2H-TaS2 (P63/mmc) was studied in r2SCAN+rVV10 (remark: the magnetic order is undecided), where its maximum local magnetic moment equals 0.30 μ_B, its magnetization equals 0.14 T, its magnitude of the spin polarization at the Fermi level equals 52 % and its energy of the lowest non-ferromagnetic order relative to the ferromagnetic state equals 2.7 meV per magnetic atom. Within DFT (r2SCAN), Co3B (Pnma, orthorhombic) is found to have a maximum local magnetic moment of 1.52 μ_B, a magnetization of 1.34 T and a magnitude of the spin polarization at the Fermi level of 62 %. Experiment gives it an ordered moment of 1.116 μB (for Co, saturation magnetization) and a saturation moment per atom of 0.84 μB (Fe3C type, bulk magnetic measurements). Mn4As2HBr (P-4m2, tetragonal) was studied in DFT (r2SCAN), where its mass per unit volume equals 4.65 g/cm³, its energy relative to the most stable decomposition products equals 182 meV atom⁻¹ and its E_coh per atom equals 3.12 eV/atom. TiPtGa (P6_3/mmc, hexagonal) was studied in DFT (r2SCAN), where its atomic volume equals 15.3 Å³ per atom. W2Ge (I4/mcm, tetragonal) was studied in DFT (r2SCAN), where its magnetic moment equals 0.00 Bohr magnetons per atom. Pr8Ru4O19 (P-4, tetragonal) was studied in DFT (r2SCAN) (remark: 4f moments left out), where its maximum local magnetic moment equals 1.74 μ_B, its magnetization equals 0.00 T and its energy of the lowest non-ferromagnetic order relative to the ferromagnetic state equals -65 meV per magnetic atom. Within DFT (r2SCAN), the (100) facet of Ni5N (I4/m, tetragonal) (nonmagnetic calculation) is found to have a WF of 4.64 eV. Within r2SCAN+rVV10, MgSiTeO5 (P2_12_12_1, orthorhombic) is found to have a mass per unit volume of 4.44 g/cm³, an energy relative to the most stable decomposition products of 120 meV atom⁻¹ and an E_coh per atom of 5.19 eV/atom. Within DFT (r2SCAN), LaMn2Au4 (I4/mmm, tetragonal) is found to have a bulk modulus of 108 GPa. Within r2SCAN+U+rVV10, CoSbO3 (Pc, monoclinic) is found to have a formation energy per atom of -1.38 eV/atom. Within r2SCAN+U, Sr2Cu3O5 (Cmmm, orthorhombic) is found to have an atomic volume of 13.2 Å³ per atom. Within DFT (r2SCAN), nickeline (NiAs) is found to have a bulk modulus of 149 GPa. Within DFT (r2SCAN), Cr3Ni3C (Fd-3m) is found to have a modulus of elasticity in shear of 97 GPa and a Young modulus of 244 GPa. Ag2SiO3 (Cmc2_1, orthorhombic) was studied in hybrid DFT (HSE06), where its calculated band gap equals 1.71 eV. Within DFT (r2SCAN), Ba2SmMgN3 (C2/m) is found to have a mass per unit volume of 5.47 g/cm³ and an energy relative to the most stable decomposition products of 69 meV atom⁻¹. The (11-23) facet of SnS2 (P6_3/mmc, hexagonal) was studied in r2SCAN+rVV10 (remark: perhaps lowered by a distortion), where its surface energy σ equals 0.30 J/m2. Within DFT (r2SCAN), Cs4(CN)Br3 (R3m) is found to have a magnetic moment of 0.00 Bohr magnetons per atom. The (101) facet of NiPo (P4/nmm, tetragonal) (nonmagnetic calculation) was studied in r2SCAN+rVV10, where its WF equals 4.48 eV. Within r2SCAN+rVV10, YZrIrO6 (Pca2_1, orthorhombic) is found to have a maximum local magnetic moment of 0.56 μ_B, a magnetization of 0.00 T and an energy of the lowest non-ferromagnetic order relative to the ferromagnetic state of -82 meV per magnetic atom. The (105) surface of Ba3Mn2As2Te2 (I4/mmm) was studied in r2SCAN+rVV10, where its surface energy σ equals 0.72 J/m2. Within DFT (r2SCAN), NaCaSb (Pnma, orthorhombic) is found to have an atomic volume of 29.1 Å³ per atom. Gd3In5O12 (P-3m1, trigonal) was studied in DFT (r2SCAN), where its modulus of elasticity in shear equals 58 GPa and its Young modulus equals 156 GPa. Within DFT (r2SCAN), ZnRh2O5 (Cc, monoclinic) is found to have a formation energy per atom of -1.02 eV/atom. Within r2SCAN+rVV10, Zn3O(Se2)(TeO3) (P2_13, cubic) is found to have a mass per unit volume of 4.62 g/cm³, an energy relative to the most stable decomposition products of 225 meV atom⁻¹ and an E_coh per atom of 3.40 eV/atom. Nb3Fe3C (Fd-3m, cubic) was studied in DFT (r2SCAN), where its magnetic moment equals 0.88 Bohr magnetons per atom. Within DFT (r2SCAN), CaZnSnN2 (R-3m, rhombohedral) is found to have a mass per unit volume of 5.36 g/cm³, an energy relative to the most stable decomposition products of 47 meV atom⁻¹ and an E_coh per atom of 3.75 eV/atom. Within AFQMC on cohesion (against r2SCAN), Zn3MoO6 (R3, rhombohedral) is found to have an auxiliary-field quantum Monte Carlo correction to the cohesive energy of -0.03 eV/atom. SrTi2H6 (Cmcm, orthorhombic) was studied in DFT (r2SCAN), where its mass per unit volume equals 2.38 g/cm³, its energy relative to the most stable decomposition products equals 273 meV atom⁻¹ and its E_coh per atom equals 3.11 eV/atom. SnS3 (P2_1/m, monoclinic) was studied in r2SCAN+rVV10, where its calculated band gap equals 0.60 eV. Within r2SCAN+rVV10, SnMo3SiN5 (P-62m, hexagonal) is found to have a calculated band gap of 0.00 eV. Within hybrid DFT (HSE06), K6BeSi8 (Pa-3, cubic) is found to have a calculated band gap of 2.29 eV. Within DFT (r2SCAN), CaF2 (Pn-3m, cubic) is found to have a magnetic moment of 0.00 Bohr magnetons per atom.